Simulation summary

According to AM05, rocksalt zirconium(III) nitride in Fm-3m has a density of states within about 0.4 eV of the Fermi level of 0.322 states/eV per atom.
At the DFT-PBE level, a film, in (110) orientation, of MnNi₂ (ca. 8 Å thick) shows a work function of 4.43 eV.
At the DFT-PBE level, the (11-20) surface of InGa2As2Sb in P3m1 (6.4 Å film) shows an ionization potential of 4.89 eV.
At the DFT-PBEsol level, the (100) surface of VNbO4 in I-4m2 (5.8 Å film) shows a surface energy of 0.81 J/m².
At the revPBE level, a film, in (001) orientation, of aluminium nitride (about 10 Å thick, with indium in place of the outermost aluminum) shows a calculated band gap of 0.28 eV.
At the DFT-r2SCAN level, N substituting for O in TiO2-II in Pbcn (1 in 16) shows a substitution energy of 5.01 eV.
According to DFT-PBE, B2 ScRu in Pm-3m has a density of states within about 0.2 eV of the Fermi level of 0.962 states/eV per atom.
According to DFT (LDA), a Ga substitutional on B in cubic boron antimonide (sublattice concentration 1/27) has a substitution energy of 0.27 eV.
At the DFT-PBEsol level, Hf₂NbN₃ in Immm shows a density of states within about 0.2 eV of the Fermi level of 0.310 states/eV per atom.
According to DFT (LDA), the CoAl₇ (110) surface in P2/m (4.8 Å slab) (remark: doubtful) has a density of states within about 0.2 eV of the Fermi level of 0.349 states/eV per atom.
At the DFT-r2SCAN level, a neutral Si vacancy in Ge2SiN4 in Cc (28-atom cell) shows a net spin moment of the cell of 4 μB and a largest spin moment on one atom of 0.566 μB.
According to PBE+rVV10L, Cd₂Ni₅Zn₅ in P-3m1 has a density of states within about 0.4 eV of the Fermi level of 0.638 states/eV per atom.
Experiment gives Ge (P43212) a = 5.93, c = 6.98 Å (γ, tP12, metastable, decompressed from β-Ge) and a density of 5880 kg/m³ (γ, tP12, metastable, decompressed from high pressure). According to DFT-PBE, ST12 germanium has a lattice constant a of 6.016 Å, a lattice constant c of 7.162 Å, a density of 5.583 g/cm³, a mean distance to the nearest neighbour of 2.520 Å and a shortest distance between two atoms other than H of 2.520 Å.
According to rev-vdW-DF2, the HfSiO (100) surface in P4/nmm (6.5 Å slab) (remark: doubtful: it includes the strain energy of another functional's geometry) has a surface energy of 1.29 J/m².
At the PBE+D3(BJ) level, Zn₂InGa₃O₈ in R-3m shows a calculated widest gap near the Fermi level of 1.781 eV and a calculated gap between filled and empty levels of 1.781 eV.
According to DFT-PBEsol, a Zn substitutional on Al (4-fold site) in Ni₂Al₅ in I4/mmm (doped with 20% zinc) has a density of states within about 0.4 eV of the Fermi level of 0.377 states/eV per atom.
At the DFT-PBEsol level, the MoRuNi (001) surface in C2/m (6.0 Å slab) shows a work function of 4.95 eV.
According to PBEsol+D3, LaB₂O₄Br in P-1 has a formation energy of -2.91 eV per atom.
At the DFT-PBEsol level, TiSiN₂O in Cc shows a shear modulus (Hill average) of 44.22 GPa, a Young's modulus (Hill average) of 116.7 GPa, a Poisson's ratio (Hill average) of 0.319, a longitudinal speed of sound in a polycrystal of 7.683 km/s, a transverse speed of sound in a polycrystal of 3.958 km/s and an elastic Debye temperature of 546.0 K.
In experiments on PbFCl (P4/nmm), a = 4.09, c = 7.21 Å (matlockite). According to DFT-PBE, matlockite (PbFCl) has a lattice constant a of 4.143 Å and a lattice constant c of 7.370 Å.
At the DFT-PBEsol level, the (010) surface of ZnSiPAs in Cc (11.6 Å film) shows a calculated band gap of 0.69 eV.
At the DFT-PBE level, a Cl substitutional on O (4-fold site) in AgCu₇O₄ in P2/m (sublattice concentration 1/8) (remark: doubtful: it includes the strain energy of another functional's geometry) shows a substitution energy of 1.69 eV.
According to DFT-PBEsol, MgHgZn₂S₄ in P3m1 (remark: doubtful) has a mean electronic relative permittivity of 6.299 and a long-wavelength refractive index (mean over directions) of 2.510.
According to DFT-PBEsol, an As substitutional on Si (site 2 of 5) in Ti₈Si₇Ge in C2/m (sublattice concentration 1/14) has a lattice constant a of 8.618 Å, a lattice constant b of 7.201 Å, a lattice constant c of 7.500 Å, a mean distance from the doped site to its 12 nearest neighbours of 2.801 Å and a change in volume per atom of 1.506 %.
At the DFT-PBE level, the Ag₃Sb (100) surface in Pmmn (4.9 Å slab) shows a mean distance to the nearest neighbour of 2.961 Å, a distance between the film's outermost nuclei of 2.490 Å and a shortest distance between two atoms of 2.936 Å.
As measured, ZnSe (P63mc) has a volume of 22.39 Å³/atom (diffraction). At the CHGNet 0.3.0 (machine-learned potential) level, 2H-zinc monoselenide shows a volume of 23.7 Å³ per atom.
According to HSE06@PBE, a Si substitutional on N in a sheet of boron nitride (sublattice concentration 1/16) has a calculated widest gap near the Fermi level of 2.541 eV, a calculated gap between filled and empty levels of 2.037 eV, a net spin moment of the cell of 1 μB and a largest spin moment on one atom of 0.252 μB.
At the DFT-PBEsol level, the α-elemental iron (110) surface (5.9 Å slab) shows a net magnetic moment of 2.52 μB per atom.
According to DFT-PBEsol, a Ge substitutional on Al (site 1 of 2) in Al₂B₃N₅ in Cm (sublattice concentration 1/6) has a lattice constant a of 9.052 Å, a lattice constant b of 2.754 Å, a lattice constant c of 6.916 Å, a mean distance from the doped site to its 4 nearest neighbours of 1.869 Å and a change in volume per atom of 0.496 %.
According to DFT-PBEsol, Sb₂RuFeO₆ in R3 has a net magnetic moment of 0.38 μB per atom.
According to PET-OMAD-S (machine-learned potential), Al₂PAs in R3m has a formation energy of -0.49 eV per atom.
According to SevenNet-l3i5 (machine-learned potential), the (11-20) surface of SnGe2Se3 in P3m1 (6.0 Å film) has a surface energy of 0.32 J/m².